Calculated properties

CHGNet 0.3.0 (machine-learned potential) run on HfVO4 (P4/mmm) finished: volume = 10.1 Å³/atom
r2SCAN+rVV10 run on TaFeGe (P-62m), nonmagnetic calculation finished: volume = 13.7 Å³/atom
AM05 run on Mg2TiO4 (P4_122), (001) biaxial strain, ε = -1.5% finished: volume = 10.6 Å³/atom
DFT (PBE) run on CsCl-type RbBr finished: volume = 36.9 Å³/atom; vs observed: RbBr (Fm-3m): volume 40.65 Å³/atom (diffraction)
MACE-MPA-0+D3(BJ) (machine-learned potential) run on hexagonal CdS finished: volume = 25.3 Å³/atom; vs observed: volume 25.12 Å³/atom (diffraction)
DFT (PBE) run on RhCo3 (Pmm2), [001] axis strained uniaxially by +3% finished: volume = 12.0 Å³/atom
PBE+D3(BJ) run on SbNbBi2Cl2 (P3m1) finished: volume = 24.3 Å³/atom
PET-MAD-S 1.6 (machine-learned potential) run on In2Al2BN5 (R3m) finished: volume = 11.5 Å³/atom
PET-OMat-S (machine-learned potential) run on SnGeSi6O16 (C2), (010) biaxial strain, ε = +2% finished: volume = 16.6 Å³/atom
DFT (PBEsol) run on Pb2ZrTiO6 (P4mm) finished: volume = 13.4 Å³/atom
DFT (r2SCAN) run on InGaO3 (R3c), (0001) biaxial strain, ε = -0.8% finished: volume = 10.9 Å³/atom; vs observed: unstrained InGaO3 (P63/mmc): volume 11.42 Å³/atom (diffraction)
DFT (PBEsol) run on FeCoMnNi (Pmmm), [100] axis strained uniaxially by -1% finished: volume = 10.3 Å³/atom